compound, space group, measured, functional, result
triclinic Ni13Pd2, No. 2, -, r2SCAN, shear modulus 65 GPa; Young's modulus 175 GPa
monoclinic GdB2O4(OH), No. 14, -, r2SCAN, shear modulus 95 GPa; Young's modulus 241 GPa
double perovskite Ba2MnWO6, -, "ordered moment = 4.5 μB (cubic double perovskite, for Mn, 2 K, neutron powder diffraction)", r2SCANh, largest atomic moment 4.23 μB; magnetisation 0.00 T; lead of parallel spins over the best other order -11 meV per magnetic atom
(221)-oriented L12 Pd3Au surface, -, -, r2SCAN, surface energy 1.6 J/m2
monoclinic Li5GeAs3, No. 15, -, r2SCAN+rVV10, formation energy -0.6 eV/atom
(112)-oriented tetragonal Zr4ZnSi surface, No. 124, -, r2SCAN, surface energy 1.9 J/m2
ZnWO4, P2/c, -, HSE06, calculated least direct gap 4.43 eV
Zn2GaPN4, I-4, -, HSEsol, calculated least direct gap 4.54 eV; density 5.75 g/cm³; energy above competing phases 14 meV/atom
(112)-oriented tetragonal Ba3VO5 surface, No. 140, -, r2SCAN+U, adsorption energy of CO on a metal or metalloid ion -0.71 eV
trigonal LaTiSbO6, No. 149, -, HSE06, net magnetic moment 0.0 μB/atom
(30-1)-oriented monoclinic ordered ZnTe0.5S0.5 surface, No. 8, -, r2SCAN+rVV10, surface energy 0.5 J/m2
tetragonal V6CoPd, No. 123, -, r2SCAN, calculated band gap 0.0 eV
Li4Sr3La5O12, Pm, -, r2SCAN+rVV10, density 5.96 g/cm³; energy above competing phases 13 meV/atom; cohesive energy 5.90 eV/atom; states at Fermi level 0.16 per eV per atom
hexagonal FeNb3S6, No. 182, "ordered moment = 3.8 μB (for Fe, 4.2 K)", r2SCAN, largest atomic moment 3.26 μB; magnetisation 0.00 T; size of the spin polarisation at Fermi level 0.00 %; lead of parallel spins over the best other order -7 meV per magnetic atom
Ba2AgAl7, P-4m2, -, r2SCAN, shear modulus 32 GPa; Young's modulus 80 GPa
orthorhombic CaB2C6, No. 42, -, r2SCAN, volume 11 Å³/atom